Simulation summary

With HSEsol, we obtain for α-PbO a computed band-gap energy of 1.93 eV. Experimentally, it has a band gap of 1.94 eV (an indirect gap, at 300 K, by optical absorption, on a single crystal).
With PBE, we obtain for TiZrSr₂O₆ in Amm2 (input structure: Amm2 (No. 38)) a frequency of the lowest Γ-point optical mode (negative values denote imaginary frequencies) of 67.11 cm-1.
With PBEsol, we obtain for Ga₃ScO₆ in Cm (+3% biaxial (001) strain at constant perpendicular cell length) (remark: doubtful) a hole conductivity effective mass (directional harmonic mean) of 3.113 m0.
With optB88-vdW, we obtain for SnGeSi2O8 in Imm2 (+1% uniaxial strain along [010]) a conduction-band effective mass of 0.28 m0.
With HSE06@PBE, we obtain for monoclinic KO3Cl in P21/m a computed E_g^dir of 7.155 eV. In the lab, it shows a band gap of 8.0 eV (reflection and photoemission yield spectra).
Calculations on Sn2Ge3Si7 in P3m1 with r²SCAN yield a DOS within ~0.4 eV of E_F of 0.092 states/eV per atom.
With Stillinger-Weber (force field), we obtain for ZnCdSSe in Cm (under biaxial strain of -1.5% in the (010) plane) an average volume per atom of 23.3 Å^3/atom.
With r²SCAN, we obtain for Sn₃Ge₅ in Cm (strained +4.5% in shear between [010] and [100]) a DOS within ~0.2 eV of E_F of 0.116 states/eV per atom, a strain energy E_s of 4.924 meV/atom and a shear stress component of 1.262 GPa.